| Crystal | Symmetry | Case | Functional | Remark | Result | measured |
|---|---|---|---|---|---|---|
| BeCoCr4O8 | F-43m | - | r2SCAN+U | - | largest site-resolved magnetic moment 2.45 μ_B; saturation magnetization 0.00 T; ferromagnetic stabilization energy relative to the lowest competing magnetic order -79 meV per magnetic atom | - |
| Ni2Ge3O8 | C2/m | - | Boltzmann equation in r2SCAN+U | - | relative contribution of phonon coherences to the lattice thermal conductivity at 300 K (BTE, r2SCAN+U) 2.00 %; r2SCAN+U BTE mode-averaged phonon linewidth normalized by frequency at 300 K 1.40 % | - |
| CrHf2Ge2TaN8 | P2221 | - | GGA-PBEsol | - | elastic shear modulus 127 GPa; Young's modulus E 322 GPa | - |
| chalcopyrite ZnGeP2 | I-42d | - | DD-r2SCANH with spin-orbit coupling | - | theoretical band gap 1.88 eV | band gap = 2.2 eV |
| Nb7Sr6O21 | R-3 | - | r2SCAN+rVV10 | - | reflectance contrast between polarisations at 633 nm 2 points | - |
| Zn3Fe | P63/mmc | - | r²SCAN | - | atomic volume 13.2 Å^3/atom | - |
| Co4FeMn2Hf | P4/mmm | - | r²SCAN | - | atomic volume 12.6 Å^3/atom | - |
| Cs2Si2Te2Se3 | P213 | temperature: 300 | Boltzmann equation in PET-MAD, on a structure that the potential relaxed and DFT didn't | - | mean frequency-normalised phonon linewidth at 300 K from MLIP-based Boltzmann transport 8.21 % | - |
| TiZr5Sc3 | P-62m | - | GGA-PBEsol | - | crystallographic density Dx 5.47 g cm⁻³; E_compound − E_competing phases 23 meV/atom; density of states at the Fermi level 1.18 per eV per atom | - |
| Ni2SrGe | P63/mmc | - | r²SCAN | - | crystallographic density Dx 6.06 g cm⁻³; E_compound − E_competing phases 2 meV/atom; cohesive energy per atom 4.16 eV per atom; density of states at the Fermi level 0.55 per eV per atom | - |
| TiHfZn2N4 | Pmn21 | - | r2SCAN, on the structure from HSE06 | - | high-frequency dielectric constant calculated with r2SCAN 6.58 | - |
| GaAgGeSiAs4 | I-4 | - | r²SCAN | - | total magnetic moment per atom 0.00 μ_B/atom | - |
| GaBe8Co | R3m | - | r²SCAN | - | total magnetic moment per atom 0.00 μ_B/atom | - |
| TaSe3 | P21/m | wavelength: 633, thickness: 10 | r2SCAN, for the best-conducting or the mean polarisation | above a zero of ε1 at 0.38 eV that is too damped to count | first plasmon energy Ep (best-conducting or mean polarisation) 20.97 eV | - |
| SnSe | P-3m1 | - | HSE | - | atomic volume 34.1 Å^3/atom | SnSe (Fm-3m): volume = 27.27 Å³/atom (diffraction) |
| Al3GaN4 | R3m | start: r²SCAN | GW (G0W0@r2SCAN) | - | theoretical band gap 4.79 eV | Al3GaN4 (alloy, P63mc): band gap = 5.2 eV (film, doped, 295 K, photoluminescence) |